First-principles data

- Na2Tl2CoF6 (C2/m): hybrid DFT (HSE06) calculated least direct gap 3.22 eV, calculated band gap with spin-orbit coupling 2.82 eV
- CsSm2CuSe4 (Cmcm): hybrid DFT (HSE06) (remark: 4f levels left out) calculated least direct gap 1.73 eV
- BaY2Si2S8 (Cc): hybrid DFT (HSE06) calculated least direct gap 3.84 eV, calculated band gap with spin-orbit coupling 3.83 eV
- CeErS3 (P21/m): hybrid DFT (HSE06) (remark: 4f levels left out) calculated least direct gap 1.36 eV; vs measured: CeErS3 (Pnma): optical gap 1.3 eV (roughly, at an unstated temperature, by diffuse reflectance)